Relaxed structures from a DFT study of interstitial C in As2Te3 (C2/m)

They can include metastable forms and reference structures, such as a clean host or a free molecule. Learned potentials proposed many of the starting structures, and made any amorphous part.

A periodic cell (As20CTe30, charge -2), relaxed in r2SCAN+rVV10 with forces of up to 0.17 eV/Å left:
51
Lattice="-0.8559 0 9.9521 7.3066 -10.0542 0.0239 7.3066 10.0542 0.0239" pbc="T T T"
Te 5.516 -6.056 0.429
Te 5.416 -2.101 0.437
Te 5.324 2.045 0.371
Te 5.338 5.96 0.402
Te 12.724 -0.024 0.474
As 2.692 1.994 1.144
As 2.766 -2.166 1.253
As 10.116 0.046 1.377
As 10.321 4.057 1.462
As 10.1 -4.04 1.666
Te 7.412 0.093 2.541
Te 7.524 4.056 2.793
Te 7.456 -4.062 2.854
Te 7.406 7.954 2.867
Te 7.502 -8.081 3.033
Te 3.695 0.021 3.249
Te 3.806 4.061 3.328
Te 3.724 -3.973 3.391
Te 10.792 -1.991 3.493
Te 10.908 2 3.464
As 8.249 -1.944 4.154
As 8.416 1.967 4.201
As 1.254 -0.08 4.262
As 8.558 6.027 4.311
As 8.81 -6.266 4.59
As 5.195 -1.13 5.164
As 4.999 2.132 5.428
As 5.506 -6.207 5.766
As 5.192 5.992 5.753
As 12.636 -0.096 5.916
C 5.789 0.493 5.911
Te 2.512 2.039 6.484
Te 2.979 -1.953 6.568
Te 10.3 3.984 6.584
Te 10.022 -3.996 6.669
Te 10.149 -0.025 6.68
Te 6.347 -4.076 7.015
Te 6.124 3.892 7.156
Te 6.284 7.913 7.336
Te 6.345 -8.18 7.393
Te 6.581 -0.159 7.729
As 3.855 -3.988 8.226
As 3.439 4.095 8.504
As 3.946 -0.162 8.744
As 10.972 2.022 8.675
As 10.887 -2.016 8.765
Te 8.43 5.948 9.527
Te 8.208 -6.02 9.622
Te 1.038 -0.081 9.551
Te 8.325 -2.059 9.739
Te 8.407 2.105 9.658

A periodic cell (As40CTe60, charge -2), relaxed in r2SCAN+rVV10:
101
Lattice="-14.6132 0 -0.0479 -6.4507 10.0542 -9.9761 -6.4507 -10.0542 -9.9761" pbc="T T T"
Te -14.726 -0.016 -19.673
As -17.307 0.035 -18.597
Te -19.878 0.021 -17.3
Te -12.623 -2.04 -17.092
Te -12.634 2.025 -17.03
Te -23.762 0.057 -16.826
Te -16.433 -1.983 -16.637
Te -16.44 2.018 -16.644
As -18.89 -1.955 -15.684
As -18.895 2.001 -15.681
As -11.545 0.012 -15.606
As -11.465 -3.983 -15.53
As -11.43 3.951 -15.45
As -22.328 -1.193 -14.859
As -22.448 2.079 -14.664
As -15.13 -3.997 -14.393
As -15.133 0.007 -14.382
As -15.11 4.02 -14.403
C -21.726 0.432 -14.166
Te -10.312 2.038 -13.441
Te -17.537 3.989 -13.355
Te -10.1 -5.981 -13.339
Te -17.558 -3.951 -13.324
Te -10.006 -1.861 -13.345
Te -17.557 0.014 -13.309
Te -10.188 5.999 -13.335
Te -14.058 -6.012 -12.895
Te -21.238 -4.061 -12.945
Te -14.011 -1.981 -12.889
Te -14.027 2.011 -12.874
Te -21.31 3.862 -12.925
Te -14.005 6.021 -12.89
Te -21.005 -0.079 -12.285
As -9.086 -3.944 -11.598
As -16.619 -5.963 -11.454
As -9.24 -8.051 -11.388
As -16.602 -1.99 -11.375
As -16.593 2.01 -11.395
As -9.313 3.96 -11.429
As -16.611 5.993 -11.439
As -9.265 8.022 -11.365
As -9.043 -0.061 -11.328
Te -11.81 -8.024 -10.366
Te -19.23 -5.949 -10.411
Te -11.817 -3.979 -10.398
Te -19.122 -1.98 -10.272
Te -11.85 0.016 -10.279
Te -11.841 3.997 -10.312
Te -19.151 5.959 -10.346
Te -11.832 8.035 -10.336
Te -19.107 2.079 -10.226
Te -15.699 -8.022 -9.745
Te -8.306 -6.024 -9.674
Te -15.641 -4.033 -9.666
Te -15.596 0.019 -9.657
Te -15.597 4.048 -9.677
Te -8.338 5.986 -9.687
Te -15.663 8.044 -9.726
Te -8.318 -1.984 -9.617
Te -8.318 2.069 -9.565
As -18.289 -7.877 -8.766
As -10.84 -5.948 -8.671
As -10.954 -1.998 -8.691
As -18.22 7.984 -8.653
As -18.129 0.038 -8.578
As -10.862 1.959 -8.583
As -10.896 6.02 -8.604
As -18.223 -3.987 -8.533
As -18.101 4.043 -8.528
Te -13.494 -6.019 -7.164
Te -13.477 6.051 -7.165
Te -6.192 -3.974 -7.122
Te -13.532 -2.017 -7.073
Te -6.16 0.048 -7.067
Te -13.508 2.027 -7.066
Te -6.11 4.047 -7.041
Te -17.297 -5.994 -6.8
Te -9.948 -4.02 -6.673
Te -17.283 -2.047 -6.636
Te -9.966 0.001 -6.62
Te -17.211 2.021 -6.61
Te -9.972 4.061 -6.609
Te -17.224 6.116 -6.65
As -12.383 -4.024 -5.643
As -5.146 -2.011 -5.608
As -12.407 0.009 -5.594
As -5.037 2.025 -5.554
As -12.408 4.043 -5.594
As -8.697 2.001 -4.459
As -15.895 -4.101 -4.394
As -8.637 -2.015 -4.403
As -15.896 -0.065 -4.388
As -15.767 3.997 -4.373
Te -11.085 -2.037 -3.409
Te -11.12 2.031 -3.411
Te -3.73 -0.018 -3.344
Te -14.825 -2.094 -2.896
Te -7.581 0.016 -2.92
Te -14.815 1.925 -2.9
As -10.203 -0.016 -1.461
Te -12.741 -0.02 -0.422

A periodic cell (As20CTe30, charge -2), relaxed in r2SCAN+rVV10 with forces of up to 0.18 eV/Å left:
51
Lattice="-0.8559 0 9.9521 7.3066 -10.0542 0.0239 7.3066 10.0542 0.0239" pbc="T T T"
Te 5.286 -6.07 0.301
Te 5.549 6.009 0.327
Te 5.324 -2.065 0.351
Te 12.666 0.088 0.359
Te 5.403 1.996 0.389
As 10.094 -0.045 1.245
As 2.808 2.116 1.348
As 10.318 -3.997 1.421
As 2.797 -2.094 1.534
As 10.051 4.133 1.782
Te 7.66 -4.064 2.716
Te 7.464 -0.135 2.664
Te 7.546 -7.901 2.756
Te 7.558 8.123 2.825
Te 7.532 4.009 2.972
Te 3.91 -4.029 3.206
Te 3.834 3.945 3.218
Te 11.061 -2.035 3.332
Te 3.684 0.024 3.326
Te 10.88 1.951 3.416
As 8.699 -6.01 4.247
As 8.597 -2.033 4.176
As 1.208 0.069 4.199
As 8.378 1.892 4.226
As 8.355 6.488 5.052
As 5.521 5.469 5.535
As 4.997 -6.018 5.589
As 4.99 -2.094 5.572
As 5.306 1.785 5.789
As 12.852 0.055 5.875
C 6.761 6.796 6.055
Te 10.441 -4.027 6.532
Te 10.313 -0.073 6.471
Te 2.796 2.019 6.525
Te 2.503 -1.874 6.556
Te 9.851 3.994 6.587
Te 6.101 -4.039 7.007
Te 6.237 -0.307 7.129
Te 6.266 -7.842 7.153
Te 6.352 3.647 7.33
Te 6.627 8.25 7.526
As 3.613 4.026 8.446
As 10.786 2.011 8.547
As 11.089 -2.019 8.571
As 3.418 -4.138 8.673
As 3.57 0.019 8.791
Te 8.402 -5.962 9.524
Te 8.491 -2.113 9.517
Te 8.265 1.852 9.514
Te 1.016 0.071 9.636
Te 8.23 5.999 9.749

A periodic cell (As40CTe60, charge -2), relaxed in r2SCAN+rVV10:
101
Lattice="-14.6132 0 -0.0479 -6.4507 10.0542 -9.9761 -6.4507 -10.0542 -9.9761" pbc="T T T"
Te -14.817 0.052 -19.593
As -17.391 0.003 -18.625
Te -12.679 -2.032 -17.072
Te -19.988 -0.032 -17.147
Te -12.652 2.003 -17.046
Te -16.439 -2.026 -16.599
Te -23.772 -0.051 -16.64
Te -16.511 1.995 -16.582
As -18.902 -2.004 -15.652
As -11.598 -4.052 -15.582
As -18.978 2.024 -15.606
As -11.568 -0.058 -15.532
As -11.507 3.98 -15.548
As -22.103 5.52 -14.483
As -15.105 -4.048 -14.368
As -22.468 -2.128 -14.386
As -15.132 -0.026 -14.366
As -15.232 4.021 -14.436
As -22.384 1.781 -14.343
Te -10.298 -6.048 -13.316
Te -17.529 -4.033 -13.302
Te -10.307 -2.058 -13.327
Te -17.555 -0.038 -13.33
Te -10.235 1.956 -13.32
Te -17.632 4.014 -13.342
Te -9.921 6 -13.338
Te -14.09 6.03 -12.968
Te -21.337 -4.07 -12.881
Te -14.012 -2.028 -12.873
Te -21.327 -0.19 -12.88
Te -14.074 2.023 -12.9
Te -14.01 -6.043 -12.838
Te -21.283 3.621 -12.745
As -16.639 -6.004 -11.387
As -16.606 -2.054 -11.377
As -16.66 1.96 -11.435
As -9.272 3.94 -11.414
As -16.678 5.983 -11.422
As -9.223 8.005 -11.417
As -9.391 -8.017 -11.333
As -9.35 -0.109 -11.342
As -9.366 -4.065 -11.241
Te -11.836 4.033 -10.354
Te -11.806 7.994 -10.359
Te -11.912 -8.086 -10.318
Te -19.184 -6.026 -10.32
Te -19.137 -2.047 -10.276
Te -11.868 -0.022 -10.309
Te -19.172 1.918 -10.269
Te -19.198 5.973 -10.32
Te -11.893 -4.007 -10.197
Te -15.609 -4.027 -9.673
Te -15.626 0.014 -9.694
Te -15.687 4.02 -9.726
Te -8.302 5.994 -9.65
Te -15.688 8.019 -9.67
Te -15.657 -8.03 -9.611
Te -8.424 -6.073 -9.614
Te -8.343 -2.038 -9.642
Te -8.37 1.918 -9.625
As -18.137 -0.05 -8.551
As -10.917 2.009 -8.646
As -18.218 3.97 -8.586
As -10.838 6.026 -8.616
As -18.232 8.036 -8.61
As -18.252 -7.997 -8.549
As -18.181 -4.022 -8.524
As -10.898 -2.067 -8.402
As -10.966 -5.891 -8.305
Te -13.459 -1.873 -7.18
Te -13.531 2.113 -7.196
Te -13.502 6.043 -7.186
Te -6.089 -4.032 -7.076
Te -6.186 3.949 -7.093
Te -13.546 -5.99 -6.991
Te -6.119 -0.077 -7.027
Te -17.285 -6.142 -6.739
Te -9.838 -4.003 -6.688
Te -17.256 1.994 -6.653
Te -17.33 6.002 -6.675
Te -17.175 -2.088 -6.647
Te -10.009 0.042 -6.626
Te -9.973 4.012 -6.638
As -12.497 0.121 -5.693
As -12.429 4.068 -5.668
As -4.983 -2.039 -5.535
As -5.054 1.976 -5.534
As -12.757 -3.604 -4.956
As -8.794 -2.02 -4.449
As -15.873 0.087 -4.384
As -16.012 4.028 -4.398
As -8.653 1.993 -4.35
C -14.335 -3.294 -3.964
Te -3.724 -0.039 -3.392
Te -11.208 -1.917 -3.347
Te -11.083 2.026 -3.327
Te -7.598 -0.062 -2.909
Te -14.88 2.081 -2.891
Te -14.647 -1.706 -2.693
As -10.184 0.097 -1.304
Te -12.726 0.008 -0.309

A periodic cell (As40CTe60, charge -1, atomic moments summing to 0.6 μB), relaxed in r2SCAN+rVV10:
101
Lattice="-14.6132 0 -0.0479 -6.4507 10.0542 -9.9761 -6.4507 -10.0542 -9.9761" pbc="T T T"
Te -14.813 -0.005 -19.625
As -17.386 -0.008 -18.592
Te -12.61 -1.999 -17.076
Te -19.958 0.008 -17.122
Te -12.617 2.019 -17.073
Te -16.465 -2.044 -16.655
Te -16.465 2.045 -16.652
Te -23.718 0.011 -16.608
As -18.884 -2.041 -15.629
As -11.55 0.015 -15.572
As -18.891 2.045 -15.618
As -11.519 -3.987 -15.542
As -11.523 4.009 -15.539
As -15.254 4.121 -14.554
As -15.185 -4.102 -14.496
As -15.103 -0.049 -14.472
As -22.384 -1.979 -14.323
As -22.386 1.967 -14.306
Te -17.579 -4.046 -13.375
Te -17.532 -0.005 -13.432
Te -17.603 4.062 -13.359
Te -10.204 -5.99 -13.288
Te -10.207 5.997 -13.293
Te -10.196 -1.969 -13.22
Te -10.211 1.97 -13.222
Te -14.038 2.064 -13.067
Te -14.025 -2.094 -13
Te -14.025 -5.986 -12.879
Te -21.291 -4.034 -12.895
Te -21.189 0.001 -12.877
Te -21.298 4.025 -12.877
Te -14.032 5.982 -12.91
As -16.601 -2.059 -11.469
As -16.607 2.029 -11.476
As -9.308 -8.049 -11.358
As -16.611 -6.053 -11.418
As -9.294 -4.031 -11.406
As -9.308 3.993 -11.376
As -16.6 6.039 -11.411
As -9.314 8.013 -11.356
As -9.256 -0.035 -11.148
Te -12.748 0.13 -10.863
Te -19.143 -2.031 -10.356
Te -19.14 2.037 -10.354
Te -11.854 -7.992 -10.301
Te -19.156 -6.04 -10.313
Te -11.807 -3.853 -10.335
Te -11.812 3.873 -10.316
Te -19.142 6.051 -10.306
Te -11.86 8.003 -10.31
C -10.846 -0.012 -9.906
Te -15.633 -8.021 -9.673
Te -8.328 -6.039 -9.652
Te -15.643 -3.993 -9.695
Te -15.635 4.001 -9.703
Te -15.629 8.043 -9.677
Te -8.151 -2.053 -9.594
Te -15.753 0.012 -9.638
Te -8.158 2.067 -9.586
Te -8.343 6.031 -9.644
As -10.698 -1.684 -8.749
As -10.679 1.659 -8.715
As -18.177 -8.022 -8.597
As -10.862 -5.95 -8.582
As -18.158 -4.015 -8.577
As -18.274 -0.003 -8.636
As -18.154 4.043 -8.575
As -10.89 5.926 -8.586
As -18.17 8.064 -8.59
Te -13.492 -5.968 -7.167
Te -13.478 -1.931 -7.222
Te -13.523 1.952 -7.191
Te -13.506 5.971 -7.191
Te -6.178 -4.048 -7.065
Te -6.177 4.075 -7.073
Te -6.272 0.013 -7.032
Te -17.261 -6.033 -6.65
Te -9.976 3.97 -6.653
Te -9.944 -3.962 -6.623
Te -17.309 -1.994 -6.649
Te -17.305 2.002 -6.628
Te -17.249 6.045 -6.648
Te -9.926 0.007 -6.496
As -12.419 -3.93 -5.703
As -12.463 0.018 -5.654
As -12.428 3.95 -5.7
As -5.128 -1.999 -5.57
As -5.134 2.024 -5.575
As -15.934 -4.03 -4.41
As -8.617 -2.004 -4.355
As -15.959 -0.004 -4.406
As -8.621 2.01 -4.369
As -15.942 4.009 -4.427
Te -11.058 -1.997 -3.33
Te -3.786 0.006 -3.341
Te -11.061 2.025 -3.336
Te -14.87 -2.013 -2.899
Te -14.872 2.005 -2.902
Te -7.544 0.012 -2.833
As -10.151 -0.004 -1.42
Te -12.702 0.005 -0.334

A periodic cell (As20CTe30, charge -1, atomic moments summing to 0.6 μB), relaxed in r2SCAN+rVV10 with forces of up to 0.12 eV/Å left:
51
Lattice="-0.8559 0 9.9521 7.3066 -10.0542 0.0239 7.3066 10.0542 0.0239" pbc="T T T"
Te 5.364 -5.951 0.281
Te 5.228 -1.944 0.278
Te 5.228 1.96 0.373
Te 5.441 6.084 0.387
Te 12.636 0.11 0.452
As 2.666 2.101 1.333
As 10.182 -3.995 1.448
As 10.1 -0.028 1.479
As 2.811 -2.059 1.592
As 10.176 4.155 1.565
Te 7.55 -3.962 2.678
Te 7.4 -8 2.84
Te 7.477 -0.014 2.831
Te 7.608 4.014 2.808
Te 7.434 8.012 3.011
Te 3.809 -3.96 3.228
Te 3.587 0.087 3.345
Te 3.643 4.031 3.272
Te 11.001 -1.995 3.383
Te 11.019 2.018 3.42
As 8.502 -5.965 4.206
As 8.539 -2.025 4.251
As 1.159 0.024 4.327
As 8.548 2.021 4.294
As 8.366 5.985 4.598
As 5.979 5.304 5.388
As 5.106 -5.995 5.685
As 4.956 -1.996 5.651
As 12.495 0.19 5.815
As 5.386 1.936 5.876
C 5.141 6.691 6.341
Te 2.474 -1.989 6.541
Te 2.844 2.131 6.494
Te 10.431 -3.84 6.62
Te 10.018 0.033 6.637
Te 9.928 4.015 6.574
Te 6.111 -3.953 7.081
Te 6.218 -7.888 7.222
Te 6.142 -0.191 7.259
Te 6.174 8.241 7.328
Te 6.543 3.694 7.484
As 3.426 -4 8.594
As 3.34 0.066 8.573
As 3.645 4.12 8.59
As 10.838 -1.863 8.684
As 10.761 2.083 8.689
Te 8.382 -5.902 9.516
Te 8.308 -1.98 9.648
Te 0.844 0.081 9.565
Te 8.26 1.979 9.707
Te 8.255 6.037 9.713

A periodic cell (As20CTe30, charge -1, atomic moments summing to 0.6 μB), relaxed in r2SCAN+rVV10 with forces of up to 0.18 eV/Å left:
51
Lattice="-0.8559 0 9.9521 7.3066 -10.0542 0.0239 7.3066 10.0542 0.0239" pbc="T T T"
Te 12.85 -0.014 0.275
Te 5.494 -5.943 0.388
Te 5.533 5.895 0.383
Te 5.347 -1.924 0.512
Te 5.287 1.948 0.466
As 10.359 -0.098 1.333
As 10.268 4.093 1.29
As 10.347 -3.986 1.418
As 2.711 2.021 1.442
As 2.81 -1.995 1.461
Te 7.255 7.665 2.469
Te 7.227 -7.757 2.688
Te 7.527 -3.859 2.847
Te 7.543 3.71 2.843
Te 7.667 0.025 2.968
Te 11.19 -2.024 3.444
Te 3.545 -3.968 3.481
Te 3.285 0.016 3.488
Te 11.281 2.139 3.497
Te 3.616 3.967 3.457
C 7.039 -9.335 4.062
As 8.317 5.869 4.136
As 8.447 -5.88 4.285
As 0.925 -0.709 4.343
As 8.724 -1.988 4.369
As 8.785 1.935 4.453
As 12.681 0.437 5.108
As 5.217 -5.903 5.722
As 5.315 5.977 5.726
As 5.164 -1.961 5.804
As 5.195 1.977 5.78
Te 10.144 -4.039 6.624
Te 2.733 1.981 6.652
Te 10.067 4.084 6.687
Te 2.712 -2.077 6.768
Te 9.875 0.002 6.813
Te 6.253 8.058 7.028
Te 6.258 -7.932 7.051
Te 6.268 3.927 7.25
Te 6.27 -3.903 7.25
Te 6.153 -0.002 7.321
As 11.093 -1.858 8.314
As 10.895 1.959 8.427
As 3.5 0.03 8.612
As 3.611 3.937 8.636
As 3.709 -3.912 8.66
Te 8.393 -5.941 9.648
Te 0.938 -0.006 9.632
Te 8.415 6.017 9.618
Te 8.513 -2.021 9.696
Te 8.477 2.012 9.669

A periodic cell (As20CTe30, charge +2), relaxed in HSE06:
51
Lattice="-0.8559 0 9.9521 7.3066 -10.0542 0.0239 7.3066 10.0542 0.0239" pbc="T T T"
Te 5.388 -2.045 0.349
Te 5.605 2.011 0.416
Te 5.22 6.079 0.43
Te 5.367 -6.152 0.507
Te 12.641 -0.003 0.52
As 9.821 -3.838 1.397
As 3.097 1.754 1.372
As 2.898 -2.266 1.473
As 10.135 3.87 1.483
As 10.139 0.021 1.612
Te 7.202 -3.798 2.505
Te 7.455 8.013 2.627
Te 7.368 3.988 2.683
Te 7.554 -8.177 2.754
Te 7.393 0.059 2.76
Te 3.693 -0.09 3.353
Te 3.734 4.031 3.433
Te 3.484 -3.995 3.498
Te 10.74 -2.021 3.511
Te 10.806 2.024 3.51
As 8.202 -2.019 4.168
As 1.206 -0.095 4.182
As 8.263 6.029 4.186
As 8.298 2.042 4.276
As 8.546 -6.307 4.351
As 4.724 2.426 5.235
As 5.2 6.2 5.784
As 5.446 -6.093 5.913
As 12.728 -0.032 5.911
As 5.464 -2.219 5.995
Te 2.262 2.23 6.25
Te 10.224 0.007 6.647
Te 10.031 -3.919 6.722
Te 10.245 4.013 6.66
Te 2.989 -1.939 6.872
Te 6.11 4.026 6.883
Te 6.525 -0.164 7.196
Te 6.35 -8.105 7.415
Te 6.29 8.03 7.41
Te 6.4 -4.19 7.509
As 4.232 0.745 8.109
As 10.881 1.887 8.633
As 3.421 4.355 8.591
As 3.648 -4.3 8.716
As 10.881 -1.933 8.717
C 3.397 -0.889 8.747
Te 1.474 -0.11 9.432
Te 8.416 5.905 9.645
Te 8.337 -6.013 9.739
Te 8.323 -1.915 9.672
Te 8.384 1.964 9.682

A periodic cell (As20CTe30, charge -1, net moment 1 μB), relaxed in HSE06 with forces of up to 0.16 eV/Å left:
51
Lattice="-0.8559 0 9.9521 7.3066 -10.0542 0.0239 7.3066 10.0542 0.0239" pbc="T T T"
Te 5.548 1.963 0.288
Te 5.224 -2.101 0.4
Te 5.237 6.056 0.381
Te 5.234 -6.139 0.502
Te 12.545 0.067 0.514
As 10.027 -3.933 1.326
As 2.696 -2.163 1.281
As 10.029 0.295 1.512
As 10.022 3.714 1.501
As 3.177 1.959 1.601
Te 7.803 -8.067 2.618
Te 7.276 3.947 2.615
Te 7.314 0.002 2.684
C 10.22 2.004 2.695
Te 7.363 8.061 2.725
Te 7.428 -4.09 2.807
Te 3.429 -4.209 3.421
Te 10.825 -1.888 3.44
Te 3.674 -0.106 3.422
Te 3.725 4.019 3.426
Te 12.021 2.009 3.789
As 8.65 2.005 3.897
As 8.258 5.952 4.12
As 8.364 -1.985 4.179
As 1.206 -0.062 4.193
As 8.575 -6.049 4.261
As 5.061 1.982 5.718
As 5.364 -6.011 5.888
As 5.427 -2.188 5.932
As 12.62 -0.065 5.869
As 5.355 6.14 5.895
Te 10.16 -3.981 6.633
Te 2.913 -2.132 6.586
Te 10.125 -0.001 6.633
Te 10.159 3.975 6.616
Te 2.663 1.966 6.692
Te 6.208 -0.007 7.213
Te 6.186 3.969 7.186
Te 6.239 -8.082 7.357
Te 6.387 8.007 7.516
Te 6.426 -4.06 7.583
As 3.51 -4.157 8.644
As 3.537 -0.136 8.565
As 10.836 1.995 8.554
As 3.533 4.088 8.58
As 10.808 -1.916 8.673
Te 8.254 1.985 9.478
Te 8.26 5.971 9.549
Te 8.265 -2.007 9.599
Te 8.372 -6.073 9.742
Te 1.06 -0.026 9.689

A periodic cell (As20CTe30, charge -2), relaxed in HSE06 with forces of up to 0.22 eV/Å left:
51
Lattice="-0.8559 0 9.9521 7.3066 -10.0542 0.0239 7.3066 10.0542 0.0239" pbc="T T T"
Te 5.586 1.976 0.162
Te 5.23 -2.105 0.366
Te 5.226 6.063 0.353
Te 5.198 -6.161 0.503
Te 12.491 0.077 0.524
As 2.692 -2.162 1.236
As 10.002 -3.926 1.281
As 9.968 0.294 1.493
As 9.98 3.705 1.487
As 3.19 1.97 1.72
C 10.174 1.992 2.67
Te 7.289 3.979 2.715
Te 7.305 -0.023 2.784
Te 7.989 -8.063 2.874
Te 7.499 -4.117 2.947
Te 7.453 8.088 2.855
Te 3.5 -4.264 3.372
Te 10.865 -1.828 3.385
Te 3.807 -0.135 3.461
Te 3.849 4.064 3.468
Te 12.091 1.981 3.587
As 8.702 1.998 3.935
As 8.43 -1.979 4.246
As 8.35 5.952 4.185
As 1.384 -0.125 4.385
As 8.759 -5.955 4.478
As 5.022 1.986 5.648
As 5.252 -6.087 5.733
As 12.525 -0.005 5.736
As 5.343 -2.204 5.886
As 5.275 6.158 5.858
Te 10.073 -3.949 6.601
Te 2.831 -2.159 6.575
Te 10.058 0.024 6.615
Te 10.082 3.949 6.609
Te 2.631 1.964 6.672
Te 6.169 -0.031 7.148
Te 6.146 3.995 7.124
Te 6.2 -8.08 7.236
Te 6.355 -4.077 7.494
Te 6.314 8.013 7.457
As 10.773 1.997 8.532
As 3.511 -4.182 8.634
As 3.555 -0.078 8.6
As 3.545 4.012 8.623
As 10.802 -1.889 8.673
Te 8.217 1.991 9.415
Te 8.235 5.981 9.538
Te 8.223 -2.026 9.57
Te 1.077 0.012 9.744
Te 8.378 -6.114 9.797

A periodic cell (As20CTe30, charge +2), relaxed in DD-RSH-CAM:
51
Lattice="-0.8559 0 9.9521 7.3066 -10.0542 0.0239 7.3066 10.0542 0.0239" pbc="T T T"
Te 5.4 -2.063 0.363
Te 5.617 2.032 0.42
Te 5.224 6.076 0.438
Te 5.379 -6.157 0.509
Te 12.657 -0.004 0.527
As 9.821 -3.84 1.391
As 3.083 1.787 1.388
As 2.877 -2.248 1.474
As 10.127 3.884 1.496
As 10.13 0.024 1.609
Te 7.183 -3.835 2.508
Te 7.445 8.028 2.628
Te 7.556 -8.155 2.738
Te 7.359 3.99 2.675
Te 7.383 0.051 2.755
Te 3.704 -0.086 3.364
Te 3.742 4.043 3.433
Te 3.48 -3.993 3.518
Te 10.743 -2.038 3.518
Te 10.809 2.028 3.529
As 8.188 -2.037 4.174
As 1.204 -0.071 4.202
As 8.247 6.039 4.201
As 8.286 2.04 4.289
As 8.533 -6.273 4.354
As 4.728 2.396 5.228
As 5.208 6.178 5.772
As 5.457 -6.088 5.894
As 12.746 -0.04 5.9
As 5.478 -2.209 5.98
Te 2.247 2.218 6.256
Te 10.226 0 6.625
Te 10.243 4.005 6.647
Te 10.024 -3.925 6.714
Te 2.984 -1.953 6.868
Te 6.108 3.999 6.908
Te 6.539 -0.135 7.177
Te 6.357 -8.102 7.422
Te 6.301 8.019 7.414
Te 6.412 -4.186 7.515
As 4.223 0.745 8.108
As 10.892 1.895 8.627
As 3.444 4.332 8.584
As 3.662 -4.288 8.709
As 10.892 -1.934 8.703
C 3.401 -0.896 8.75
Te 1.472 -0.11 9.437
Te 8.405 5.904 9.635
Te 8.33 -6.026 9.727
Te 8.31 -1.901 9.658
Te 8.372 1.963 9.677

A periodic cell (As20CTe30, charge -1, net moment 1 μB), relaxed in DD-RSH-CAM:
51
Lattice="-0.8559 0 9.9521 7.3066 -10.0542 0.0239 7.3066 10.0542 0.0239" pbc="T T T"
Te 5.577 1.962 0.279
Te 5.228 -2.104 0.409
Te 5.242 6.058 0.389
Te 5.244 -6.137 0.517
Te 12.557 0.068 0.529
As 10.016 -3.936 1.339
As 2.684 -2.162 1.295
As 10.014 0.289 1.519
As 10.006 3.718 1.507
As 3.173 1.959 1.603
Te 7.82 -8.064 2.61
Te 7.266 3.947 2.606
Te 7.306 0.001 2.676
C 10.202 2.004 2.7
Te 7.355 8.067 2.723
Te 7.423 -4.096 2.807
Te 3.434 -4.206 3.431
Te 10.838 -1.888 3.446
Te 3.684 -0.119 3.432
Te 3.739 4.03 3.435
Te 12.016 2.008 3.78
As 8.639 2.005 3.921
As 8.248 5.955 4.13
As 8.361 -1.987 4.189
As 1.205 -0.061 4.215
As 8.578 -6.048 4.285
As 5.048 1.984 5.69
As 12.625 -0.059 5.845
As 5.37 -6.017 5.864
As 5.441 -2.199 5.925
As 5.365 6.152 5.885
Te 10.153 -3.968 6.622
Te 2.908 -2.144 6.575
Te 10.119 0.002 6.618
Te 10.155 3.973 6.6
Te 2.644 1.965 6.686
Te 6.204 -0.005 7.209
Te 6.181 3.968 7.182
Te 6.248 -8.083 7.36
Te 6.403 8.016 7.526
Te 6.445 -4.07 7.595
As 3.522 -4.155 8.64
As 3.549 -0.137 8.558
As 10.855 1.995 8.552
As 3.546 4.087 8.572
As 10.82 -1.919 8.669
Te 8.245 1.986 9.471
Te 8.247 5.958 9.548
Te 8.252 -1.995 9.599
Te 8.356 -6.08 9.739
Te 1.043 -0.02 9.686

A periodic cell (As20CTe30, charge -2), relaxed in DD-RSH-CAM with forces of up to 0.11 eV/Å left:
51
Lattice="-0.8559 0 9.9521 7.3066 -10.0542 0.0239 7.3066 10.0542 0.0239" pbc="T T T"
Te 5.604 1.976 0.159
Te 5.231 -2.109 0.377
Te 5.228 6.066 0.364
Te 5.209 -6.164 0.516
Te 12.504 0.083 0.537
As 9.987 -3.929 1.297
As 2.676 -2.16 1.254
As 9.952 0.287 1.498
As 9.963 3.71 1.491
As 3.187 1.968 1.715
C 10.16 1.992 2.672
Te 7.283 3.983 2.703
Te 7.301 -0.028 2.772
Te 7.983 -8.06 2.872
Te 7.495 -4.125 2.947
Te 7.444 8.096 2.856
Te 3.512 -4.256 3.377
Te 10.883 -1.836 3.389
Te 3.82 -0.145 3.467
Te 3.865 4.071 3.472
Te 12.092 1.982 3.569
As 8.698 1.997 3.957
As 8.344 5.956 4.191
As 8.43 -1.983 4.252
As 1.388 -0.122 4.404
As 8.766 -5.956 4.499
As 5.008 1.988 5.615
As 5.259 -6.086 5.718
As 12.532 -0.007 5.721
As 5.353 -2.213 5.884
As 5.281 6.168 5.853
Te 10.06 -3.939 6.603
Te 2.821 -2.169 6.572
Te 10.052 0.023 6.599
Te 10.077 3.95 6.591
Te 2.612 1.965 6.663
Te 6.17 -0.03 7.141
Te 6.146 3.995 7.117
Te 6.208 -8.08 7.241
Te 6.372 -4.085 7.513
Te 6.331 8.022 7.471
As 10.791 1.996 8.53
As 3.523 -4.179 8.634
As 3.566 -0.086 8.588
As 3.555 4.02 8.61
As 10.816 -1.892 8.673
Te 8.209 1.991 9.41
Te 8.22 5.969 9.536
Te 8.208 -2.013 9.571
Te 1.062 0.019 9.738
Te 8.362 -6.12 9.791
